Calculated properties

Compound & Space group & System & Functional & Volume [Å³/atom] & experimental value \\
\hline
Co$_3$Ti$_3$GeSi$_2$ & #174 & - & SevenNet-0 (machine-learned potential) & 13.2 & - \\
NbZrHf$_2$S$_8$ & #115 & - & DFT (PBE) & 20.1 & - \\
Pd$_3$FeZr$_2$ & #166 & - & EAM (force field) & 16.7 & - \\
AlIn$_2$P$_3$ & #156 & - & PET-MAD-S 1.6 (machine-learned potential) & 23.9 & - \\
cubic TiBaO$_3$ & #221 & +3% equibiaxial strain in (001) & rigid-ion Morse (force field) & 13.2 & unstrained TiBaO3 (Pm-3m): volume 12.89 Å³/atom (diffraction) \\
Pt2TlS3 & P-3m1 & +0.75% biaxial strain in the (0001) plane & DFT (PBE) & 23.5 & - \\
Co4N & Pm-3m & - & r2SCAN meta-GGA & 10.2 & - \\
PbScPBr$_2$ & #187 & - & r2SCAN+rVV10 & 36.5 & - \\
Ti2TaNbO8 & Pm & +1.6% biaxial strain in the (100) plane & DFT (PBEsol) & 11.2 & - \\
TiSnSr$_2$O$_6$ & #225 & ε_[110] = +1.2%, uniaxial & rigid-ion Morse (force field) & 12.8 & - \\
GeSi$_9$C$_2$ & #156 & +1.5% equibiaxial strain in (0001) & GFN1-xTB (tight binding) & 19.1 & - \\
Al$_2$Ga$_3$P$_5$ & #160 & - & r2SCAN+D4 & 20.1 & - \\